beta-TaNO [P21/c]
functional: DFT-HSE06
cell volume per atom: 11 Å3/atom
experiment: volume 10.66 Å³/atom (diffraction)

lanthanum thallium selenide (LaTlSe2) [No. 166]
functional: DFT-PBEsol
cell volume per atom: 31 Å3/atom

LaPdCuZn intermetallic [No. 160]
functional: r2SCAN+rVV10
cell volume per atom: 20 Å3/atom

C6H5IN2 [No. 2]
functional: PET-MAD-S 1.6+D3(BJ) (machine-learned potential)
cell volume per atom: 13 Å3/atom

Ag2AuIn4 intermetallic [No. 12]
functional: DFT (LDA)
cell volume per atom: 22 Å3/atom

In4NP2As [No. 6]
functional: GFN1-xTB (tight binding)
cell volume per atom: 24 Å3/atom

Pt5Al3 intermetallic [No. 55]
functional: DFT-HSE06
cell volume per atom: 14 Å3/atom

Mg2SnZnO4 [P2/m], at 8 GPa
functional: MACE-MPA-0 (machine-learned potential)
cell volume per atom: 11 Å3/atom

BaCo3Cu2 intermetallic [No. 191]
functional: DFT-PBEsol
cell volume per atom: 15 Å3/atom

MgIrCuZn intermetallic [No. 47]
functional: DFT-r2SCAN
cell volume per atom: 14 Å3/atom

Cr3WTi2C6 [C2/m]
functional: BEEF-vdW
cell volume per atom: 10 Å3/atom

Pd2TeSe6 [No. 162]
functional: optB88-vdW
cell volume per atom: 23 Å3/atom

W4MoN5 [P-6m2], -1% biaxial strain in the (11-20) plane
functional: DFT-r2SCAN
cell volume per atom: 10 Å3/atom

indium bismuth telluride (In4BiTe3) [No. 139]
functional: DFT-PBEsol
cell volume per atom: 29 Å3/atom

Ir7Ge3Si [P-6m2]
functional: DFT-r2SCAN
cell volume per atom: 15 Å3/atom

MoPt4Ni3 [I4/mmm], at 1.5 GPa
functional: DFT-PBEsol
cell volume per atom: 13 Å3/atom

GeCl2Br2 [No. 15], at 3 GPa
functional: r2SCAN+D3(BJ)
cell volume per atom: 26 Å3/atom

Pd8In2SnPbSb4 [No. 65]
functional: HSEsol
cell volume per atom: 20 Å3/atom

Mo3S5Te [No. 156]
functional: r2SCAN+rVV10
cell volume per atom: 19 Å3/atom

cadmium tin oxide (CdSnO3) [No. 148], at 10 GPa
functional: DFT-HSE06
cell volume per atom: 12 Å3/atom

φ-AgIn2, -1.5% uniaxial strain along [001]
functional: DFT-PBEsol
cell volume per atom: 22 Å3/atom
experiment: unstrained AgIn2 (I4/mcm): volume 22.17 Å³/atom (diffraction)

MnCuCoAl intermetallic [No. 216]
functional: DFT-r2SCAN
cell volume per atom: 12 Å3/atom

Al2Mo2AgCu3 intermetallic [No. 99]
functional: PET-OMat-S (machine-learned potential)
cell volume per atom: 14 Å3/atom

BaHSI [P63mc]
functional: DFT-HSE06
cell volume per atom: 34 Å3/atom